In the lab, BaCO3 (SOL-A) shows a formation enthalpy of -1216.3 kJ/mol (298.15 K). PBE+D4 gives monoclinic BaCO3 (space group #12) (remark: doubtful: it includes the strain energy of another functional's geometry) a heat of formation of -2.28 eV per atom.
DFT (PBE) gives hexagonal TiSi (space group #194) (remark: doubtful: it includes the strain energy of another functional's geometry) a total-energy difference E − E_Cmmm of 455.5 meV per atom.
EAM (force field) gives monoclinic Fe3Co8Pd (space group #10) (+2% equibiaxial strain in (010)) an elastic strain energy of 1.460 meV per atom and an average in-plane stress (σ_xx + σ_yy)/2 (tensile > 0) of 0.709 GPa.
DFT (PBEsol) predicts that rhombohedral Co4GeSi3 (space group #146) (+2% strain applied along the [11-20] axis) has an elastic strain energy of 3.992 meV per atom and a uniaxial stress (+ tensile, − compressive) of 5.822 GPa.
When CaSO4 (anhydrite, Cmcm) at ambient pressure is measured, the density is 2.98 g/cm³ (from specific gravity). DFT (PBEsol) predicts that cubic CaSO4 (space group #216) (pressure: 2 GPa) has a lattice parameter along the a axis of 8.359 angstrom, a density of 1.548 g cm⁻³, an average nearest-neighbour interatomic distance of 1.587 angstrom, a shortest center-to-vertex distance in the Ca coordination polyhedron of 2.144 angstrom, a maximum first-shell Ca–neighbour separation r_max of 2.144 angstrom and a relative volume change of -3.703 %.
DFT-LDA predicts that a nanosheet of HfPtSe2Te2 (remark: doubtful) has an IP of 4.92 eV.
Experiment gives Ge (Fd-3m) a volume of 22.64 Å³/atom (298 K, diffraction). GFN1-xTB (tight binding) predicts that hexagonal-diamond Ge has a volume of 24.3 Å³/atom.
DFT (PBE) gives CdHgTe2 (space group R3m) (+4.5% uniaxial strain along [0001]) an elastic strain energy of 10.63 meV per atom and a uniaxial stress (+ tensile, − compressive) of 2.073 GPa.
DFT (PBEsol) gives trigonal Rb2ZnCoCl6 (space group #164) a calculated band-gap energy of 0.00 eV.
DFT (PBEsol) gives trigonal Na2PdC2 (space group #164) (+1.2% equibiaxial strain in (0001)) a volume of 18.4 Å³/atom.
HSE06@PBE predicts that rhombohedral ZnSiO3 (space group #155) has a calculated band-gap energy of 5.27 eV.
MACE-MPA-0 (machine-learned potential) predicts that tetragonal NaLaRu2O6 (space group #123) has a heat of formation of -1.80 eV per atom.
DFT (PBEsol) gives tetragonal SrAl2ZrO6 (space group #123) a calculated band-gap energy of 1.75 eV.
As measured, ZrC (Fm-3m) has a shear modulus of 163.5 GPa (isotropic average) and a Young's modulus of 400 GPa (ceramic, typical value). DFT (PBEsol) gives zinc-blende ZrC (space group F-43m) a Hill shear modulus of 36.06 GPa, an E_Hill of 100.3 GPa, an elastic stiffness coefficient c11 of 181.8 GPa, an elastic stiffness coefficient c12 of 139.2 GPa and an elastic stiffness coefficient c44 of 51.31 GPa.
In experiments on H2 (solid, P63/mmc), the optical gap is 10.9 eV (electronic excitation threshold at zero pressure). DFT-LDA predicts that tetragonal H (space group #139) has a calculated smallest valence-to-conduction band gap at the same k-point of 9.069 eV.
PBE+D3(BJ) gives hexagonal In2SeS (space group #187) an electron band mass of 0.10 m₀.
Measurements on unstrained SnS (alpha-SnS, orthorhombic Pnma) find a smallest direct gap of 1.3 eV (single crystal, 300 K, spectroscopic ellipsometry). DFT (PBE) predicts that orthorhombic SnS (space group #62) (+1% strain applied along the [001] axis) has a calculated smallest valence-to-conduction band gap at the same k-point of 0.839 eV.
DFT (PBEsol) gives monoclinic Hf2GeSiO8 (space group #6) an electron band mass of 0.47 m₀.
DFT-LDA predicts that tetragonal Si2GeSn (space group #115) (+2.4% equibiaxial strain in (001), other strain components zero) has an average nearest-neighbour interatomic distance of 2.494 angstrom, a shortest center-to-vertex distance in the Sn coordination polyhedron of 2.582 angstrom and a maximum first-shell Sn–neighbour separation r_max of 2.582 angstrom.
DFT (PBE) gives tetragonal Sr2TaSnO6 (space group #123) (pressure: 10 GPa) a volume of 13.2 Å³/atom.
PET-OMAD-S (machine-learned potential) predicts that tetragonal NaLaZr2O6 (space group #121) (pressure: 4 GPa) has a volume of 13.1 Å³/atom.
MACE-MPA-0 (machine-learned potential) gives HfVO4 (space group I-4m2) (remark: without LO-TO splitting) a highest optical phonon frequency at Γ of 586 cm⁻¹.
WC gives Na3AlCSe (space group Ima2) (-2% biaxial strain in the (001) plane) an electron band mass of 0.17 m₀.
PBE+U predicts that orthorhombic La3NiPbO8 (space group #63) has a volume of 15.6 Å³/atom.